LaYSn2Sb2O12 [P31m], +2.25% biaxial strain in the (0001) plane | DFT (r2SCAN) | mean atomic volume 14 A^3/atom
C38H52N2O2 [P-1] | rVV10 | mean atomic volume 8 A^3/atom
Cu2CdSnTe4 [I-42m] | SOGGA | mean atomic volume 29 A^3/atom
Bi3Se4 [R-3m], biaxial ε∥ = -2%, (0001) plane | rev-vdW-DF2 | mean atomic volume 29 A^3/atom; vs observed: unstrained Bi3Se4 (R-3m): volume 29.67 Å³/atom (diffraction)